Simulation summary

| compound | symmetry | case | method | volume [Å³/atom] | expt. |
|---|---|---|---|---|---|
| high quartz (SiO2) | - | - | RPBE | 14 | volume 13.23 Å³/atom (diffraction) |
| BiSbSeTe2 | Cm, #8 | - | PET-OMat-S+D3(BJ) (machine-learned potential) | 31 | - |
| Sc2O3 | P-3m1, #164 | - | optB88-vdW | 11 | Sc2O3 (Ia-3): volume 11.96 Å³/atom (diffraction) |
| TiTa7Al2C6 | P3m1, #156 | -1% biaxial strain in the (0001) plane | r²SCAN | 13 | - |
| monoclinic WO3 | P21/c | - | PBE | 14 | volume 13.24 Å³/atom (diffraction) |
| Si8C7Ge | Pm, #6 | - | r²SCAN | 11 | - |
| Cs2ScTa2O8 | P4/mmm, #123 | - | MACE-MPA-0 (machine-learned potential) | 17 | - |
| ordered Ba0.5Sr0.5HfO3 | Fm-3m, #225 | -2.4% biaxial strain in the (001) plane | MACE-MPA-0+D3(BJ) (machine-learned potential) | 14 | - |